Computed values

| Compound | Space group | System | Functional | Remark | Cell volume per atom [Å3/atom] | observed |
|---|---|---|---|---|---|---|
| Nb6Mn4AgPd | I4/mmm, No. 139 | - | SevenNet-0 (machine-learned potential) | - | 15.6 | - |
| MoPbO2 | C2/m, No. 12 | - | r²SCAN+rVV10 | - | 15.7 | - |
| fluorite-type AuIn2 | - | uniaxial strain ∥ [110]: +1.5% | CHGNet 0.3.0 (machine-learned potential) | - | 25.0 | unstrained AuIn2 (Fm-3m): volume = 22.91 Å³/atom (diffraction) |
| HfW2O8 | P-3m1, No. 164 | - | rVV10 | doubtful: it relaxed to a cell whose proportions differ from the given one's by over 8% | 16.1 | - |
| Rb2K3AuO2Te | Pmm2 | - | DFT (PBEsol) | - | 30.7 | - |
| Ir6Zn3Zr2Al | Immm, No. 71 | - | PET-OMat-S (machine-learned potential) | - | 15.2 | - |
| SrGeSeO6 | P312, No. 149 | - | r²SCAN+D3(BJ)-ATM | - | 12.5 | - |
| Ca2CuO3 | Immm, No. 71 | - | PBEsol+U | - | 12.1 | volume = 12.56 Å³/atom (diffraction) |
| MgSc2Ru | P4/mmm, No. 123 | - | hybrid DFT (HSE06) | - | 20.3 | - |
| CdZn4S3Se2 | R3m, No. 160 | - | MACE-MPA-0 (machine-learned potential) | - | 22.8 | - |
| ZrTiAs2 | P-6m2 | - | DFT (r2SCAN) | - | 18.9 | - |
| Sn3GeS2Se6 | P3m1, No. 156 | uniaxial strain ∥ [1-100]: +2.4% | SevenNet-0+D3(BJ) (machine-learned potential) | - | 24.2 | - |
| TiTa4NbC6 | P3m1 | - | rMS-RPBEl | - | 11.0 | - |
| FrK3I4 | Cmmm, No. 65 | - | rev-vdW-DF2 | - | 47.7 | - |
| Cu8Ga | I4/mmm | - | PET-OMat-S (machine-learned potential) | - | 12.1 | - |
| TiAlCo2 | P4/mmm, No. 123 | - | PET-OMat-S (machine-learned potential) | - | 12.4 | - |
| VWCu2 | Cmmm, No. 65 | - | SevenNet-0 (machine-learned potential) | - | 13.2 | - |
| Sr2OsH6 | Fm-3m, No. 225 | - | hybrid DFT (HSE06) | - | 12.2 | - |
| Cs2ZnSn | Cmcm, No. 63 | - | hybrid DFT (HSE06) | - | 45.1 | - |
| SrAgO2 | P4/mmm | +1.6% uniaxial strain along [001] | r²SCAN+D4 | - | 14.9 | - |
| Ra2YMoO6 | Fm-3m, No. 225 | -1.5% biaxial strain parallel to (001) | DFT (PBEsol) | - | 14.6 | - |
| TaRhRuCu | F-43m, No. 216 | - | HISS | - | 14.0 | - |
| MgLa2TiO6 | C2/m, No. 12 | uniaxial strain ∥ [001]: +2.4% | DFT (PBEsol) | - | 12.1 | unstrained MgLa2TiO6 (P21/c): volume = 12.10 Å³/atom (diffraction) |
| ordered Cd0.5Zn0.5S | P3m1, No. 156 | - | DFT (PBEsol) | - | 21.9 | - |